TaCl$_{4}$ (tantalum(IV) chloride) (space group C2/m) by rev-vdW-DF2 => lattice parameter along the a axis 11.779 Å, b lattice parameter 6.771 Å, lattice parameter c 8.207 Å, angle between the a and c axes 131.75 degrees [experiment: a = 11.898, b = 6.775, c = 8.145 Å (diffraction cell quoted from ICSD 402406, on the paper's own axes)]
TaCl3 (space group C2/m) by rev-vdW-DF2 => lattice parameter along the a axis 6.145 Å, b lattice parameter 9.815 Å, lattice parameter c 6.366 Å, angle between the a and c axes 106.35 degrees
GaP (gallium monophosphide) by r²SCAN+D4 => lattice parameter along the a axis 5.431 Å [experiment: a = 5.45 Å (zincblende, table headed low temperature)]
LiGaS$_{2}$ (lithium gallium disulfide) (space group Pna2$_{1}$) by vdW-DF-cx => lattice parameter along the a axis 6.530 Å, b lattice parameter 7.870 Å, lattice parameter c 6.245 Å [experiment: a = 6.519, b = 7.872, c = 6.238 Å (diffraction, on the paper's own axes)]
CrF$_{2}$ (chromous fluoride) (space group P2$_{1}$/c) by r²SCAN+D3 (remark: D3 may have made this false) => lattice parameter along the a axis 3.559 Å, b lattice parameter 4.635 Å, lattice parameter c 5.494 Å, angle between the a and c axes 121.93 degrees [experiment: a = 3.513, b = 4.713, c = 5.565 Å (293 K, powder XRD, on the paper's own axes)]
CuAs2O4 (space group P42/mbc) by vdW-DF3-opt2 => lattice parameter along the a axis 8.649 Å, lattice parameter c 5.592 Å [experiment: a = 8.55 Å (trippkeite)]
D022 tantalum trialuminide (space group I4/mmm) by OFR2 => lattice parameter along the a axis 3.826 Å, lattice parameter c 8.477 Å [experiment: a = 3.84, c = 8.56 Å (DO22)]
cubic niobium-three-tin by vdW-DF2 => lattice parameter along the a axis 5.430 Å [experiment: a = 5.291 Å (cubic, single crystal, 293 K, X-ray diffraction)]
defect chalcopyrite HgGa2S4 (space group I-4) by LDA => lattice parameter along the a axis 5.429 Å, lattice parameter c 10.145 Å [experiment: a = 5.5 Å]
rutile zinc(II) fluoride (space group P4$_{2}$/mnm) by vdW-DF-cx => lattice parameter along the a axis 4.733 Å, lattice parameter c 3.143 Å [experiment: a = 4.715, c = 3.131 Å]
Heusler AlVMn$_{2}$ by r2SCAN => lattice parameter along the a axis 6.065 Å [experiment: a = 5.897 Å]
CoB (cobalt monoboride) (space group Pnma) by PBE0 => lattice parameter along the a axis 5.041 Å, b lattice parameter 3.051 Å, lattice parameter c 3.854 Å [experiment: a = 5.25, b = 3.042, c = 3.956 Å (powder X-ray diffraction, on the paper's own axes)]
NdGaO$_{3}$ (neodymium gallium oxide) (space group Pnma) by revTPSS => lattice parameter along the a axis 5.540 Å, b lattice parameter 7.747 Å, lattice parameter c 5.442 Å [experiment: a = 3.841 Å (perovskite, pseudocubic lattice parameter, on the paper's own axes)]
K$_{2}$Mn(SO$_{4}$)$_{2}$·2H$_{2}$O (space group P$\bar{1}$) by rev-vdW-DF2 => lattice parameter along the a axis 6.520 Å, b lattice parameter 7.306 Å, lattice parameter c 10.728 Å, angle between the b and c axes 72.67 degrees, angle between the a and c axes 74.22 degrees, γ 70.04 degrees
K2ReH9 (space group P-62m) by r2SCAN => lattice parameter along the a axis 9.528 Å, lattice parameter c 5.521 Å [experiment: a = 9.585, c = 5.532 Å (powder, synchrotron X-ray diffraction)]
A15 Nb3Al (space group Pm-3n) by OFR2 => lattice parameter along the a axis 5.167 Å [experiment: a = 5.187 Å (A15, pressed powder fired in helium)]